Q: What does SevenNet-l3i5 (machine-learned potential) give for HgMoRb2F6 (Fm-3m)?
A: The mean atomic volume is 23.1 Å³ per atom.

Task: estimate the HSE06@PBE result for GaI (C2/m).
Answer: calculated min. direct gap 1.598 eV

Task: estimate the EAM (force field) result for Mg2Pb (Fm-3m) (at 2 GPa).
Answer: mean atomic volume 28.9 Å³ per atom
Experimentally, Mg2Pb (Fm-3m) at ambient pressure has a volume of 26.62 Å³/atom (diffraction).

Q: What does SevenNet-0 (machine-learned potential) give for Mg3Lu (Pm-3m)?
A: The minimum optical phonon frequency ω_min at the Γ point (imaginary modes negative) is 104.9 cm^-1.

Q: What does PET-MAD-S 1.6 (machine-learned potential) give for AgCuKI3 (Pmm2)?
A: The G_Hill is 7.30 GPa and the E_VRH is 19.90 GPa.

Task: estimate the DFT (PBEsol) result for rock-salt HfN (Fm-3m) (ε_biax = -1% in the (001) plane).
Answer: mean atomic volume 11.1 Å³ per atom
In the lab, unstrained HfN (Fm-3m) shows a volume of 11.53 Å³/atom (diffraction).

Q: What does DFT (PBE) give for Pt2Pd2GeSi3 (Pm)?
A: The density ρ is 10.07 g/cm³, the mean NN distance is 2.461 Å, the unit-cell parameter a is 5.680 Å, the b is 3.609 Å, the c-axis lattice parameter is 6.113 Å and the lattice parameter β (conventional cell) is 90.08 °.

Q: What does PET-OMat-S (machine-learned potential) give for CuNi2Co2 (R3m) (ε_biax = -0.75% in the (0001) plane)?
A: The mean atomic volume is 10.9 Å³ per atom.

Task: estimate the DFT-LDA result for Co3MnLi4O8 (R-3m) (remark: doubtful).
Answer: density of electronic states g(E) within roughly 0.4 eV on either side of the Fermi level 0.313 states/eV per atom and spin polarization ratio near the Fermi energy -55.17 %

Task: estimate the PBE+D3(BJ)+SOC result for SnRbBr3 (Pm-3m) (biaxially strained by +1% in the (111) plane, cell otherwise fixed).
Answer: CBM effective mass 0.08 mₑ

Q: What does PET-MAD-S 1.6 (machine-learned potential) give for Y2Se2HI (Pmm2)?
A: The ΔHf is -1.74 eV per atom.

Task: estimate the PBE+U result for Mn10Sr2BaO17 (R-3m).
Answer: ΔHf -2.20 eV per atom

Task: estimate the MACE-MPA-0+D3(BJ) (machine-learned potential) result for HfGe2SiO8 (Cmmm) (+1.2% uniaxial strain along [010]).
Answer: strain energy 2.060 meV per atom and uniaxial stress σ (positive in tension) 5.458 GPa

Q: What does PBE+D3(BJ) give for MoWS2Te2 (P-6m2) (uniaxially strained by -1% along [0001]) (remark: without LO-TO splitting)?
A: The highest phonon wavenumber at q = 0 (without LO–TO splitting) is 431 cm^-1.

Q: What does DFT (PBE) give for V3Al9Sn (P63/mmc)?
A: The total magnetic moment per atom is 0.00 μB per atom.

Q: What does DFT (PBE) give for MoWN2 (P-3m1) (ε_biax = +2% in the (10-10) plane)?
A: The density of electronic states g(E) within roughly 0.2 eV on either side of the Fermi level is 0.469 states/eV per atom and the mean Fermi speed is 7.016 10⁵ m/s.

Task: estimate the SevenNet-0 (machine-learned potential) result for InGaNSb (P3m1) (remark: doubtful: it relaxed to a cell whose proportions differ from the given one's by over 8%; without LO-TO splitting).
Answer: highest phonon wavenumber at q = 0 (without LO–TO splitting) 361 cm^-1

Task: estimate the r2SCAN meta-GGA result for AlGa3InP5 (R3m).
Answer: unit-cell parameter a 3.919 Å, c-axis lattice parameter 48.19 Å, density ρ 3.931 g/cm³, mean NN distance 2.376 Å, shortest P–neighbor distance in the first coordination shell 2.353 Å and longest P–X distance (X = first-shell neighbor) 2.546 Å

Task: estimate the r2SCAN meta-GGA result for ferroelectric orthorhombic ZrO2 (uniaxially strained by +2.4% along [001]).
Answer: calculated min. direct gap 4.389 eV
In experiments on unstrained ZrO2 (monoclinic, P21/c), the smallest direct gap is 5.3 eV (electron energy loss spectroscopy).

Task: estimate the LAK result for W3TiCN3 (P3m1).
Answer: density of electronic states g(E) within roughly 0.2 eV on either side of the Fermi level 0.338 states/eV per atom, spin polarization ratio near the Fermi energy -6.68 % and largest atomic spin magnetic moment 0.623 μ_B

Q: What does rSCAN give for IrCo2Cu2Al10 (P4mm) (+3% biaxial strain in the (001) plane, other dimensions held)?
A: The density of electronic states g(E) within roughly 0.4 eV on either side of the Fermi level is 0.417 states/eV per atom.

Q: What does DFT (PBE) give for L10 GaMn?
A: The density ρ is 7.713 g/cm³, the mean NN distance is 2.648 Å, the unit-cell parameter a is 2.709 Å, the c-axis lattice parameter is 3.656 Å and the average nearest-neighbor distance at the 12-coordinate Mn site is 2.668 Å.

Task: estimate the DFT (PBEsol) result for Li4Mg (C2/m) (-3% biaxial strain in the (001) plane).
Answer: longest Li–X distance (X = first-shell neighbor) 3.677 Å and out-of-plane strain normal to (001) 2.450 %

Q: What does DFT (PBEsol) give for Mn2GeMoO7 (Cm) (-1% biaxial strain in the (001) plane)?
A: The unit-cell parameter a is 6.460 Å, the b is 8.639 Å, the c-axis lattice parameter is 5.121 Å, the density ρ is 4.638 g/cm³, the mean NN distance is 1.823 Å and the shortest Ge–neighbor distance in the first coordination shell is 1.752 Å.

Q: What does DFT (PBEsol) give for FeRuS4 (P2/m)?
A: The shortest Fe–neighbor distance in the first coordination shell is 2.210 Å and the longest Fe–X distance (X = first-shell neighbor) is 2.245 Å.

Task: estimate the DFT-LDA result for a free-standing 2D crystal of V4SSeTe6 (remark: doubtful).
Answer: E_vac − EF 5.29 eV

Task: estimate the r2SCAN meta-GGA result for TaWO4 (Cmmm).
Answer: minimum optical phonon frequency ω_min at the Γ point (imaginary modes negative) 120.9 cm^-1

Q: What does SevenNet-0 (machine-learned potential) give for SnHfGe2O8 (P2/m)?
A: The mean atomic volume is 11.2 Å³ per atom.

Q: What does PBE+D4 give for Al2Ga2PAs3 (Cm) (uniaxially strained by +1% along [100])?
A: The calculated band-gap energy is 1.04 eV.

Q: What does PET-MAD-S 1.6 (machine-learned potential) give for PbMgF4 (Pmn21)?
A: The ΔHf is -3.06 eV per atom.

Task: estimate the PET-OMAD-S (machine-learned potential) result for CsCl-type AlTi.
Answer: energy difference ΔE with respect to the P3m1 phase -194.6 meV per atom

Q: What does MACE-MPA-0 (machine-learned potential) give for NiCoTiSi6 (I4mm) (external pressure of 6 GPa)?
A: The mean atomic volume is 13.8 Å³ per atom.